Computed values

Compound; Space group; Case; Method; Computed Eg^dir [eV]; observed
rutile GeO2; P42/mnm; (110) surface, 9.4 Å film; DFT-PBEsol; 1.365; bulk GeO2 (rutile, P42/mnm): band gap 4.6 eV
ordered Ga₀.₅Al₀.₅N; P3m1; (112̄0) surface plane, 9.5 Å thick layer; LAK; 2.783; -
ordered Hf₀.₅Zr₀.₅S₂; P2/m; atomically thin sheet, 3-layer-thick film; PBE0+D3(BJ); 2.488; -
chalcopyrite zinc tin diarsenide; -; -; hybrid DFT (HSE06); 0.717; band gap 0.7 eV (polycrystal, thermal gap from Arrhenius slope of high-temperature conductivity)
PbSnSSe; R3m; (11-20) surface, 6.4 Å film; DFT-PBE; 0.862; -
SnSSe; Cm; -; HSE06@PBE; 1.578; -
Ga₂AlAs₂Sb; Imm2; -; DFT-PBEsol; 0.393; -
β-zirconium chloronitride; -; atomically thin sheet, layer number N = 1; DFT (LDA); 2.074; bulk ZrNCl (R-3m): smallest direct gap 3.4 eV (at an unstated temperature, by optical absorption)